r2SCAN gives hexagonal Sn₅Ti₃Sr (P6/mmm) a volume per atom of 24 Å³/atom. HSE06 predicts that Sr2BiNbO6 (Pc) has an E_f of -2.5 eV atom⁻¹. In the lab, AlPt (cubic chiral B20 (FeSi type), P213) shows a band gap of 0 eV (metallic, no gap). r2SCAN predicts that B2 AlPt has a computed band gap of 0.0 eV. r2SCAN+rVV10 predicts that thortveitite-type Mg₂As₂O₇ has an E_f of -2.1 eV atom⁻¹. r2SCAN predicts that tetragonal CuKTe₂ (P4/nmm) (wavelength: 520, thickness: 10) has a color coordinate b* of 9, a chroma of 14, a solar absorptance αs (flat surface) of 42 %, a luminous transmittance T_lum at a film thickness of 10 nm of 84 % and a hyperbolic window width ΔE of 2.00 eV. r2SCAN gives tetragonal PtBaSi₃ (I4mm) a room-temperature resistivity of 26 μΩ·cm. r2SCAN gives double perovskite MgPb₂TeO₆ (R3̄) an effective mass of electrons of 0.63 m₀. r2SCAN, for the best-conducting or the mean polarisation gives AcBiTe (I4/mmm) (remark: above a zero of ε1 at 2.03 eV that is too damped to count) a first plasmon energy Ep (best-conducting or mean polarisation) of 12.75 eV. r2SCAN gives monoclinic Os₃Eu₂B₅ (C2) a magnetic moment of 0.0 Bohr magnetons per atom. vdW-DF3-opt2 gives orthorhombic LiNO₃·H₂O (Imm2) a magnetic moment of 0.0 Bohr magnetons per atom. HSE06 predicts that Hg2SbBr (Pmma) has a computed band gap of 0.9 eV. r2SCAN+rVV10 predicts that Hf2ZnN (P63/mmc) has a D_calc of 11.78 g/cm^3, an energy relative to competing phases of 104 meV/atom, a cohesive energy per atom of 6.04 eV atom⁻¹ and a total DOS at the Fermi energy of 0.37 per eV per atom. r2SCAN gives Th2SnC6 (P-3m1) a magnetic moment of 0.0 Bohr magnetons per atom. r2SCAN gives ZrSe2 (Fd-3m) (no spin) a volume per atom of 27 Å³/atom. Measurements on CdCa2P2 (Cmc21) find an optical gap of 1.98 eV (at an unstated temperature, by optical measurements). r2SCAN+rVV10 predicts that orthorhombic CdCa₂P₂ (Cmc2₁) has a computed Eg^dir of 1.70 eV. a learned potential, harmonic, on a structure that the potential relaxed and DFT didn't predicts that triclinic SnHg₂Br₆ (P1̄) has a MLIP-predicted lowest ω_opt(Γ) (< 0 if imaginary) of 10 cm^-1, a highest Γ-point phonon frequency without LO-TO splitting (machine-learning potential) of 241 cm^-1, a lowest vibrational wavenumber among modes that double the unit cell (machine-learned force field, negative when imaginary) of -20 cm^-1, a frequency of the most unstable phonon mode with a machine-learned interatomic potential (negative, or 0 if all modes are stable) of -20 cm^-1 and an upper limit of the phonon spectrum predicted by an ML potential of 257 cm^-1.